Si2GeO6 (space group C2) was studied in HSE06@PBE, where its calculated widest gap in the density of states around E_F equals 6.476 eV and its calculated energy gap between occupied and unoccupied states equals 6.476 eV.
Within HSE06 hybrid DFT, FeSi-type osmium monosilicide is found to have a calculated widest gap in the density of states around E_F of 1.248 eV and a calculated energy gap between occupied and unoccupied states of 1.248 eV. Experiment gives it a band gap of 0.34 eV (direct).
Bi replacing Si (Bi(Si)) (site 2 of 3) in Si6GeC5 (space group No. 157) (5.56% Bi) was studied in GGA-PBE (remark: doubtful: the moment doesn't fit the electron count, so bands are partly filled on this k-mesh), where its calculated widest gap in the density of states around E_F equals 0.505 eV and its calculated energy gap between occupied and unoccupied states equals 0.000 eV.
ordered Mg0.5Cd0.25Zn0.25S (space group No. 166) was studied in revPBE+D3(BJ) (remark: doubtful: the cell isn't fully relaxed), where its calculated widest gap in the density of states around E_F equals 1.389 eV and its calculated energy gap between occupied and unoccupied states equals 1.389 eV.
monoclinic HfO2 (space group P21/c) was studied in HSE06@PBE, where its calculated widest gap in the density of states around E_F equals 5.856 eV and its calculated energy gap between occupied and unoccupied states equals 5.856 eV. Experiment gives it a band gap of 5.8 eV (monoclinic).
A neutral Na vacancy in rock-salt NaBr (space group Fm-3m) (32-atom cell) was studied in PBE+D3, where its calculated widest gap in the density of states around E_F equals 4.142 eV and its calculated energy gap between occupied and unoccupied states equals 0.000 eV. As measured, undoped NaBr (Fm-3m) has a band gap of 7.4 eV.
Within DFT-LDA, Nb substituting for Zr in monoclinic ZrO2 (space group P21/c) (1 in 8) is found to have a calculated widest gap in the density of states around E_F of 3.018 eV and a calculated energy gap between occupied and unoccupied states of 0.000 eV. Measurements on undoped ZrO2 (P21/c) find a band gap of 5.5 eV.
Within r2SCAN+rVV10, Cl replacing S (Cl(S)) (next to 3 W) in ordered W0.5Mo0.5S2 (space group No. 187) (1 in 16) is found to have a calculated widest gap in the density of states around E_F of 0.666 eV and a calculated energy gap between occupied and unoccupied states of 0.000 eV. Experimentally, undoped W0.5Mo0.5S2 (alloy, P63/mmc) has a band gap of 1.4 eV (photoluminescence at ambient conditions).
Within PBE0@PBE, a nanosheet of GaS (gallium monosulfide) is found to have a calculated widest gap in the density of states around E_F of 3.992 eV and a calculated energy gap between occupied and unoccupied states of 3.992 eV.
Within HSE06@PBE, a neutral B-on-Ga antisite defect (B(Ga)) in Al2GaBN4 (space group No. 42) (32-atom cell) is found to have a calculated widest gap in the density of states around E_F of 3.477 eV and a calculated energy gap between occupied and unoccupied states of 3.477 eV.
Within PBE0@PBE, a neutral Sn-on-Hf antisite defect (Sn(Hf)) (4-fold site) in ordered HfSn0.5Si0.5O4 (space group No. 119) (48-atom cell) is found to have a calculated widest gap in the density of states around E_F of 5.130 eV and a calculated energy gap between occupied and unoccupied states of 5.130 eV.
Within GGA-PBEsol, Sn replacing Bi (Sn(Bi)) in Fe2BiAlO6 (space group No. 146) (1 in 4) is found to have a calculated widest gap in the density of states around E_F of 0.360 eV and a calculated energy gap between occupied and unoccupied states of 0.000 eV.
A neutral Ge-on-Sn antisite in SnSi3Ge4 (space group P-4m2) (32-atom cell) was studied in HSE06@PBE, where its calculated widest gap in the density of states around E_F equals 0.752 eV and its calculated energy gap between occupied and unoccupied states equals 0.752 eV.
O substituting for F in LiF (space group Fm-3m) (1 in 27) was studied in GGA-PBE, where its calculated widest gap in the density of states around E_F equals 7.242 eV and its calculated energy gap between occupied and unoccupied states equals 0.000 eV. In the lab, undoped LiF (Fm-3m) shows a band gap of 13.6 eV (direct).
Within mBJ, a neutral Sc-on-Ga antisite defect (Sc(Ga)) in ordered Ga0.25Sc0.75N (space group No. 47) (32-atom cell) is found to have a calculated widest gap in the density of states around E_F of 1.380 eV and a calculated energy gap between occupied and unoccupied states of 1.380 eV.
ordered Ge0.5Si0.5O2 (space group No. 65) was studied in TPSS, where its calculated widest gap in the density of states around E_F equals 3.387 eV and its calculated energy gap between occupied and unoccupied states equals 3.387 eV.
ZrCeO2S2 (space group No. 160) was studied in PBE0, where its calculated widest gap in the density of states around E_F equals 2.913 eV and its calculated energy gap between occupied and unoccupied states equals 2.913 eV.
Ge replacing Sb (Ge(Sb)) (next to 4 Al) in ordered Ga0.25Al0.75P0.25Sb0.5As0.25 (space group No. 6) (1 in 8) was studied in vdW-DF-cx, where its calculated widest gap in the density of states around E_F equals 0.654 eV and its calculated energy gap between occupied and unoccupied states equals 0.000 eV.
Within r2SCAN meta-GGA, Si replacing As (Si(As)) in ordered In0.25Ga0.75As (space group No. 215) (25% Si) is found to have a calculated widest gap in the density of states around E_F of 0.531 eV and a calculated energy gap between occupied and unoccupied states of 0.000 eV. Experimentally, In0.25Ga0.75As (alloy, F-43m) has a band gap of 1.18 eV (film, strained on GaAs, optical measurement).
Within HSE06 hybrid DFT, Cd replacing Mg (Cd(Mg)) (site 2 of 2) in ordered Mg0.8Zn0.2O (space group No. 166) (1 in 16) is found to have a calculated widest gap in the density of states around E_F of 4.383 eV and a calculated energy gap between occupied and unoccupied states of 4.383 eV.
Within WC, Mg replacing In (Mg(In)) in ordered Sc0.5In0.5N (space group No. 166) (under -2% of biaxial strain in the (0001) plane ({111} on the underlying cubic axes), 1 in 7) is found to have a calculated widest gap in the density of states around E_F of 1.765 eV and a calculated energy gap between occupied and unoccupied states of 0.000 eV.
Ge replacing Ga (Ge(Ga)) in Ga2Al2SiO8 (space group No. 12) (1 in 4) was studied in r2SCAN meta-GGA, where its calculated widest gap in the density of states around E_F equals 2.905 eV and its calculated energy gap between occupied and unoccupied states equals 0.000 eV.
GeO (space group P4/nmm) was studied in optB88-vdW, where its calculated widest gap in the density of states around E_F equals 1.230 eV and its calculated energy gap between occupied and unoccupied states equals 1.230 eV.
In2AlP3 (space group P3m1) was studied in GGA-PBEsol, where its calculated widest gap in the density of states around E_F equals 1.175 eV and its calculated energy gap between occupied and unoccupied states equals 1.175 eV.
Within GGA-PBEsol, a neutral Hf vacancy (V(Hf)) in scheelite hafnium germanate (24-atom cell) is found to have a calculated widest gap in the density of states around E_F of 3.862 eV and a calculated energy gap between occupied and unoccupied states of 0.000 eV.
A neutral Sn vacancy in Zn2Sn3O8 (space group P63mc) (26-atom cell) was studied in HSE06 hybrid DFT (remark: doubtful), where its calculated widest gap in the density of states around E_F equals 1.138 eV.
Within PBE0@PBE, a nanosheet of ZrHf2S3Se3 is found to have a calculated widest gap in the density of states around E_F of 2.396 eV and a calculated energy gap between occupied and unoccupied states of 2.396 eV.
Within HSE06@PBE, a neutral O vacancy (V(O)) (next to 1 Al, 1 As and 1 Li) in AlLiAs2O7 (space group No. 5) (33-atom cell) is found to have a calculated widest gap in the density of states around E_F of 4.052 eV and a calculated energy gap between occupied and unoccupied states of 4.052 eV.
ordered Hf0.5Zr0.5S1.5Se0.5 (space group No. 156) was studied in DFT-LDA, where its calculated widest gap in the density of states around E_F equals 0.342 eV and its calculated energy gap between occupied and unoccupied states equals 0.342 eV.
Within revTPSS, As replacing Te (As(Te)) in rhombohedral germanium monotelluride (under +1% of biaxial strain in the (0001) plane, 1 in 16) is found to have a calculated widest gap in the density of states around E_F of 0.359 eV and a calculated energy gap between occupied and unoccupied states of 0.000 eV. In the lab, undoped GeTe (distorted rock salt, R3m) shows a band gap of 0.6 eV.
LiSi2N3 (space group Cmc21) was studied in DFT-LDA, where its calculated widest gap in the density of states around E_F equals 4.967 eV and its calculated energy gap between occupied and unoccupied states equals 4.967 eV. In the lab, it shows an optical gap of 6.4 eV (the energy of exciton creation, at an unstated temperature, by diffuse reflectance).
A neutral S vacancy (V(S)) (site 1 of 4) in ordered Mg0.25Zn0.75S (space group No. 156) (32-atom cell) was studied in HSE06@PBE, where its calculated widest gap in the density of states around E_F equals 2.381 eV and its calculated energy gap between occupied and unoccupied states equals 2.381 eV. In experiments on Mg0.25Zn0.75S (alloy, P63mc), the band gap is 3.95 eV (film, 300 K, optical transmission).